Simulation summary

## BiSbSTe2 [No. 160], under biaxial strain of -2.4% in the (0001) plane
PBE+D3(BJ) results
average volume per atom: 28.8 Å³ per atom

## wurtzite InN [P63mc], +1% biaxial strain in the (0001) plane
PET-OMat-S+D3(BJ) (machine-learned potential) results
E_strain: 2.319 meV atom⁻¹
average in-plane stress (tensile positive): 2.322 GPa

## NaCl-type SnTe, +0.8% strain applied along the [110] axis
LDA results
E_strain: 0.334 meV atom⁻¹
longitudinal stress in uniaxial tension (+) or compression (−): 0.389 GPa

## Zr3Al3C5 [No. 194]
r2SCAN results
average volume per atom: 12.2 Å³ per atom

## ZnSe [No. 129]
PET-MAD-S 1.6+D3(BJ) (machine-learned potential) results
remark: without LO-TO splitting
highest optical phonon frequency at Γ: 249 cm^-1
experiment: ZnSe (zincblende, F-43m): highest zone-centre phonon = 207 cm⁻¹ (Raman scattering)

## YInTe2Cl2, isolated sheet, +2.4% equibiaxial in-plane strain
PBEsol results
remark: doubtful
conduction band minimum below the vacuum level: 4.07 eV

## Ga2Al2PAs3 [No. 115], under biaxial strain of -1% in the (001) plane
optB88-vdW results
hole effective mass (harmonic mean over directions): 0.194 m_e

## WSeTe, isolated sheet, +2.4% equibiaxial in-plane strain
PBE results
lowest ω_opt(Γ) (< 0 if imaginary): 134.2 cm^-1

## Fe2Pt2PdNi3 [No. 25], -4.5% strain applied along the [001] axis
PBEsol results
longest Ni bond length in the first coordination shell: 2.643 Å
average strain perpendicular to the loading direction: 1.821 %

## CdP4 [P21/c], +2.25% uniaxial strain along [001]
r2SCAN results
remark: doubtful: it includes the strain energy of another functional's geometry
E_strain: 1.286 meV atom⁻¹

## NiAs-type BaO [No. 194]
optB88-vdW results
E_f: -2.99 eV per atom
experiment: BaO (Fm-3m): formation enthalpy = -553.5 kJ/mol, or -2.868 eV/atom

## In2GaAs2Sb [No. 8]
PET-OMat-S (machine-learned potential) results
E_f: -0.19 eV per atom

## Al2AsSb [No. 160], under biaxial strain of +1.6% in the (10-10) plane
PBEsol results
lowest ω_opt(Γ) (< 0 if imaginary): 57.99 cm^-1

## hexagonal CdS
PBE+D3(BJ) results
E − EZB: -0.93 meV atom⁻¹

## AgCuTl2S4 [No. 82], at the lattice parameters of AgCuIn2S4
PBEsol results
mean distance to the closest neighbouring atom: 2.336 Å
average distance from the Tl site to its 4 nearest neighbors: 2.542 Å

## Cs2Sr2BrCl5 [I4/mmm]
r2SCAN results
average volume per atom: 37.4 Å³ per atom